Formula & Symmetry & System & Functional & Remark & Theoretical band gap [eV] & observed \\
\hline
ordered PbSe$_{0.5}$Te$_{0.5}$ (11$\bar{2}$0) & R$\bar{3}$m & film 6.7 angstroms in thickness & LAK & doubtful: so small a gap may close between the k-points & 0.0 & bulk PbSe0.5Te0.5 (alloy, Fm-3m): band gap = 0.3 eV (300 K, optical gap) \\
WSTe & P$\bar{3}$m1 & two-dimensional crystal, 1 layer thick & PBE+D3(BJ) & - & 1.3 & - \\